Calculations on clinopyroxene MgGeO3 (space group C2/c) with HSE06 yield a calculated smallest direct gap of 4.73 eV and a calculated electronic band gap E_g with SOC included of 4.59 eV. In experiments on MgGeO3 (Pbca), the optical gap is 5.68 eV (polycrystal, 295 K, diffuse reflectance). Calculations on Mg8Hg3RuS12 (space group P1) with HSEsol yield a calculated smallest direct gap of 1.82 eV and a density of 3.87 g/cm^3.